DFT results

Calculations on trigonal intermetallic WNb₂ (space group P3̄m1) with BLYP yield an atomic volume of 17.9 Å³/atom.
With Stillinger-Weber (force field), we obtain for trigonal Zn₂STe (space group P3m1) (+3% biaxial strain in the (0001) plane) an atomic volume of 25.1 Å³/atom.
With AM05, we obtain for CsCl-type CoAl an atomic volume of 11.3 Å³/atom.
Calculations on tetragonal GaAlP₂ (gallium aluminum phosphide) (space group P4̄m2) with DFT (LDA) yield an atomic volume of 19.8 Å³/atom.
Experiment gives Pt (Fm-3m) a volume of 15.08 Å³/atom (diffraction). Calculations on Pt with EAM (force field) yield an atomic volume of 15.1 Å³/atom.
As measured, K2Te (Fm-3m) has a volume of 46.50 Å³/atom (diffraction). Calculations on K2Te (space group Fm-3m) with DFT-r2SCAN yield an atomic volume of 45.7 Å³/atom.
In the lab, ScH2 (Fm-3m) shows a volume of 9.12 Å³/atom (diffraction). With DFT-PBE, we obtain for fluorite-type ScH2 (space group Fm-3m) an atomic volume of 9.0 Å³/atom.
In experiments on KMgF3 (Pm-3m) at ambient pressure, the volume is 12.67 Å³/atom (diffraction). With PET-OMat-S (machine-learned potential), we obtain for cubic perovskite KMgF₃ (at 3 GPa) an atomic volume of 12.8 Å³/atom.
In the lab, unstrained CdSe (P63mc) shows a volume of 28.05 Å³/atom (diffraction). With DFT (LDA), we obtain for zinc-blende CdSe (space group F-43m) (+0.8% biaxial strain in the (111) plane) an atomic volume of 28.0 Å³/atom.
In experiments on CaTe (Fm-3m) at ambient pressure, the volume is 31.93 Å³/atom (diffraction). With PBEsol+D3(BJ)+SOC, we obtain for rock-salt CaTe (at 2 GPa) an atomic volume of 28.6 Å³/atom.
With DFT-PBEsol, we obtain for HgZnAs (space group F-43m) an atomic volume of 21.9 Å³/atom.
With DFT (LDA), we obtain for Na2AuSn (space group F-43m) an atomic volume of 19.9 Å³/atom.